{"compound": "InGaAlP3", "space_group": "No. 156", "method": "GFN1-xTB (tight binding)", "volume [Å³ per atom]": 23.2}
{"compound": "Sr2ScTaO6", "space_group": "No. 38", "method": "PBEsol", "volume [Å³ per atom]": 13.2}
{"compound": "hcp La", "system": "initial structure: hcp", "observed": "La (double hexagonal, P63/mmc): density 6.166 g/cm³ (298 K)", "method": "r²SCAN", "lattice constant a [Å]": 3.823, "lattice constant c [Å]": 6.005, "density [g/cm³]": 6.069, "mean distance to the nearest neighbour [Å]": 3.727, "shortest distance from La to another atom [Å]": 3.727}
{"compound": "ordered HgSe0.5Te0.5", "space_group": "No. 160", "system": "under biaxial strain of +2% in the (10-10) plane", "method": "LDA", "volume [Å³ per atom]": 31.5}
{"compound": "Mn3Rh6Pt3B5", "space_group": "No. 189", "method": "PBE", "lattice constant a [Å]": 9.013, "lattice constant c [Å]": 2.966}
{"compound": "wurtzite InN", "system": "+3% [0001] uniaxial strain", "method": "PBEsol+D3(BJ)", "energy relative to the unstrained cell [meV/atom]": 7.378, "uniaxial stress, positive in tension [GPa]": 5.590}
{"compound": "YTaO4", "space_group": "P-4m2", "system": "at 1.5 GPa", "method": "PBE", "hole mass (harmonic mean over directions) [m_e]": 1.312}
{"compound": "Al", "space_group": "Fm-3m", "observed": "shear modulus 27 GPa (fcc), Young's modulus 68.9 GPa (fcc, 298 K), C11 106.8 GPa (fcc, single crystal), C12 62 GPa (fcc), C44 28 GPa (single crystal, 300 K)", "method": "EAM (force field)", "shear modulus (Hill average) [GPa]": 25.65, "Young's modulus (Hill average) [GPa]": 69.06, "elastic constant C11 [GPa]": 104.6, "elastic constant C12 [GPa]": 59.97, "elastic constant C44 [GPa]": 28.16}
{"compound": "TiMoN2", "space_group": "No. 164", "system": "same cell size and shape as ZrMoN2", "method": "PBE", "mean distance to the nearest neighbour [Å]": 2.241, "mean distance from the Ti site to its 6 nearest neighbours [Å]": 2.229}
{"compound": "ordered HfSe1.5S0.5", "system": "ultrathin sheet, -1.6% uniaxial strain along the shortest lattice vector", "method": "PBEsol", "calculated band gap [eV]": 0.30}
{"compound": "AlN", "space_group": "F-43m", "observed": "band gap 5.34 eV (zinc blende, indirect)", "method": "HSE06", "calculated band gap [eV]": 4.59}
{"compound": "LiSr3NbO6", "space_group": "R-3c", "method": "PBE", "calculated band gap [eV]": 3.41}
{"compound": "Mo3P", "space_group": "I-42m", "system": "-0.75% uniaxial strain along [001]", "observed": "unstrained Mo3P (I-42m): volume 14.46 Å³/atom (173 K, diffraction)", "method": "PET-OMat-S (machine-learned potential)", "volume [Å³ per atom]": 14.6}
{"compound": "ZrCd2", "space_group": "No. 139", "system": "under biaxial strain of +3% in the (001) plane, other dimensions fixed", "method": "PBE", "remark": "without LO-TO splitting", "highest zone-center phonon frequency [cm⁻¹]": 132}
{"compound": "CdZnTiSe4", "space_group": "I-4", "system": "+3% biaxial strain in the (001) plane", "method": "GLLB-SC", "mean electron effective mass [electron masses]": 0.79}
{"compound": "NaGdSSe", "space_group": "No. 160", "method": "PBEsol", "net magnetic moment [μB per atom]": 1.75}